Calculated properties

- TaSe2 [R-3m], +2% biaxial strain in the (0001) plane: r²SCAN+D3(BJ) volume 23.1 Å³/atom; vs experimental value: unstrained TaSe2 (P63/mmc): volume 21.58 Å³/atom (diffraction)
- Ca2Co3Au [#166], under biaxial strain of -2% in the (10-10) plane: r2SCAN density of states within about 0.2 eV of the Fermi level 0.616 states/eV per atom, spin polarisation near the Fermi level -59.59 %, largest spin moment on one atom 1.668 μB, energy relative to the unstrained cell 6.880 meV/atom, mean in-plane stress, positive in tension -3.249 GPa
- CdZn2In2O6 [#160], under biaxial strain of +1.5% in the (11-20) plane: SevenNet-0 (machine-learned potential) volume 14.2 Å³/atom
- NbOCl2Br [#12], at 2 GPa: rVV10 calculated smallest direct gap 2.086 eV
- SrPdAs [#194], with the lattice vectors of SrPdP: optB88-vdW density of states within about 0.2 eV of the Fermi level 0.615 states/eV per atom
- Ta4AuSiC2 [P-6m2]: mBEEF volume 13.9 Å³/atom
- Ca4ZnCdAs4 [#8]: DD-r²SCANH calculated band gap 1.83 eV
- WO2F2 [Pmc21]: SCAN+rVV10 calculated band gap 2.81 eV
- KNaCs2Se2 [P4mm]: LDA (remark: doubtful: it includes the strain energy of another functional's geometry) energy of formation -0.90 eV/atom
- HfNiSi2 [#129]: PET-OMat-S (machine-learned potential) shear modulus (Hill average) 86.61 GPa, Young's modulus (Hill average) 215.6 GPa, elastic constant C11 236.1 GPa, elastic constant C12 93.42 GPa, elastic constant C13 97.85 GPa, elastic constant C33 217.0 GPa
- ZnSc2SnN4 [#82]: r2SCAN (remark: doubtful) hole mass (harmonic mean over directions) 2.284 m_e
- cesium hexabromotungstate(V) [#166], under biaxial strain of +1.5% in the (0001) plane: r²SCAN+SOC calculated band gap 0.00 eV